How well do first-principles methods describe CdTiO3 (Pnma)?

### Shear modulus
| source | value | notes |
|---|---|---|
| r2SCAN+U | 98 GPa | calculated |
| DFT-PBEsol | 91.28 GPa | calculated |
| DFT-r2SCAN | 98 GPa | calculated |
| MACE-MPA-0+D3(BJ) (machine-learned potential) | 87.09 GPa | calculated |
| DFT-HSE06 | 101.1 GPa | calculated |
| expt. | 98 GPa | perovskite, isotropic aggregate value |

### Bulk modulus
| source | value | notes |
|---|---|---|
| DFT-r2SCAN | 211 GPa | calculated |
| MACE-MPA-0+D3(BJ) (machine-learned potential) | 195.8 GPa | calculated |
| DFT-HSE06 | 214.6 GPa | calculated |
| DFT-PBEsol | 206 GPa | calculated |
| r2SCAN+U | 210 GPa | calculated |
| expt. | 212 GPa | perovskite, isotropic aggregate |

### Density
| source | value | notes |
|---|---|---|
| DFT-PBEsol | 6.344 g/cm³ | calculated |
| DFT-HSE06 | 6.35 g/cm³ | calculated |
| r2SCANh | 6.35 g/cm³ | calculated |
| r2SCAN+U | 6.28 g/cm³ | calculated |
| DFT-r2SCAN | 6.255 g/cm³ | calculated |
| HSE06+D3 | 6.49 g/cm³ | calculated |
| expt. | 6.5 g/cm³ | orthorhombic, 298 K |

### Longitudinal speed of sound
| source | value | notes |
|---|---|---|
| DFT-PBEsol | 7.178 km/s | calculated |
| DFT-r2SCAN | 7.37 km/s | calculated |
| DFT-HSE06 | 7.42 km/s | calculated |
| MACE-MPA-0+D3(BJ) (machine-learned potential) | 7.084 km/s | calculated |
| expt. | 7.22 km/s | perovskite structure, polycrystal, bulk density 6.331 g/cm3 |
| expt. | 7.36 km/s | perovskite structure, polycrystal, bulk density 6.11 g/cm3 |

### Band gap
| source | value | notes |
|---|---|---|
| evGW0@r2SCAN | 3.85 eV | calculated |
| MVS | 2.66 eV | calculated |
| DFT (LDA) | 2.14 eV | calculated |
| M08-SO | 7.02 eV | calculated |
| DFT-PBEsol | 2.19 eV | calculated |
| PBEsol+U | 2.58 eV | calculated |
| r2SCAN+U | 2.76 eV | calculated |
| GW (G0W0 from PBE) | 3.67 eV | calculated |
| mBJ | 3.11 eV | calculated |
| DFT-r2SCAN | 2.61 eV | calculated |
| DFT-HSE06 | 3.73 eV | calculated |
| GW (G0W0 from HSE06) | 3.83 eV | calculated |
| WC | 2.19 eV | calculated |
| PBE0 | 4.40 eV | calculated |
| expt. | 2.8 eV | powder, diffuse reflectance |

### Transverse speed of sound
| source | value | notes |
|---|---|---|
| MACE-MPA-0+D3(BJ) (machine-learned potential) | 3.743 km/s | calculated |
| DFT-r2SCAN | 3.95 km/s | calculated |
| DFT-HSE06 | 3.991 km/s | calculated |
| DFT-PBEsol | 3.788 km/s | calculated |
| expt. | 3.99 km/s | perovskite, isotropic aggregate value |
| expt. | 3.94 km/s | perovskite structure, polycrystal, bulk density 6.11 g/cm3 |
| expt. | 3.93 km/s | perovskite structure, polycrystal, bulk density 6.331 g/cm3 |